DFT results

- rhombohedral TlClO$_{3}$ [R3m, No. 160]: r²SCAN maximum phonon frequency ω$_{max}$ at the Gamma point (no NAC) 929 1/cm, wavenumber of the most intense Raman band in the 120–400 cm⁻¹ region 141 1/cm, scattering efficiency S of the strongest band at Raman shifts from 120 to 400 cm⁻¹ 135.7 10⁻⁹ per cm and steradian, total Raman scattering efficiency in the 120–400 cm⁻¹ range (excluding LO modes) 135.7 10⁻⁹ per cm and steradian, Raman area ratio A$_{peak}$/A$_{total}$ (strongest peak within 120–400 cm⁻¹ over full spectrum) 23 %
- rhombohedral Ti$_{2}$CO [R$\bar{3}$m, No. 166]: GGA-PBEsol ρ(300 K) for 8 nm × 8 nm wire 18.0 μΩ·cm, density × phonon-limited electrical resistivity at room temperature 69.2 μΩ cm g/cm³
- cubic K$_{2}$AgAsBr$_{6}$ [Fm$\bar{3}$m, No. 225]: r²SCAN+rVV10 CBM effective mass 0.27 m_0
- tetragonal LaTh$_{2}$ [P4/nmm, No. 129]: GGA-PBEsol atomic volume 31.4 Å³ per atom
- tetragonal CdGaAlTe$_{4}$ [I$\bar{4}$, No. 82]: DD-RSH-CAM with spin-orbit coupling calculated bandgap energy 1.94 eV
- monoclinic TiPN$_{3}$ [Cc, No. 9], temperature: 300: Boltzmann equation in PET-MAD, on a structure that the potential relaxed and DFT didn't relative coherence contribution to the lattice thermal conductivity at room temperature (BTE, machine-learned potential) 3 %, four-phonon scattering rate normalized to the total rate for heat-carrying phonons at room temperature (BTE with MLP force constants) 6 %, mean free path above which phonons carry half of the heat at room temperature (Boltzmann transport, machine-learned potential) 34.3 nm
- CaTi2N3 [P-3m1]: r²SCAN Allen-Dynes logarithmic average frequency ω$_{ln}$ calculated with the r2SCAN functional 28.9 meV, defect-free London length λ$_{L}$ with the r2SCAN functional 68 nm, intrinsic coherence length ξ$_{0}$ from r²SCAN 29 nm, superconducting gap variation over the Fermi surface (r2SCAN) 22 %, r2SCAN-calculated λ × mean-squared phonon energy 1091 meV²
- trigonal CsAlMo$_{2}$O$_{8}$ [P$\bar{3}$m1, No. 164]: HSE atomic volume 18.6 Å³ per atom [expt.: volume 17.87 Å³/atom (diffraction)]
- cubic Cs$_{2}$ScInBr$_{6}$ [Fm$\bar{3}$m, No. 225], gap: G0W0, wavelength: 589, thickness: 500: r²SCAN+rVV10 calculated Kane parameter E$_{p}$ for the transition across the lowest direct bandgap 0.06 eV
- ZrMo3Tc4 [Im-3m]: GGA-PBEsol ΔH$_{f}$ -0.05 eV/atom
- SrPtH4 [P4/mmm]: r²SCAN with independent particles and r²SCAN's gap, where absorption reaches 1 per μm (remark: by direct transitions alone, 0.26 eV above the indirect gap) threshold energy hν for an absorption coefficient of 1 per micron 0.51 eV
- tetragonal Y$_{2}$Pb$_{5}$Sn [P4/mmm, No. 123]: r²SCAN density ρ 9.74 g/cm^3, formation energy with respect to competing phases 39 meV/atom, cohesive energy 3.57 eV/atom, D(E$_{F}$) 0.55 per eV per atom